HSE run on β-beryllium oxide, platinum substituting for beryllium, doped with 12.5% platinum (remark: doubtful) finished: calculated largest energy gap near the Fermi level = 2.024 eV [expt.: undoped BeO (wurtzite, P63mc): band gap = 10.6 eV]
optB86b-vdW run on HfMoGe (Pnma), (001) surface, 4.1 Å film (remark: doubtful: it includes the strain energy of another functional's geometry) finished: surface energy γ = 2.41 J/m²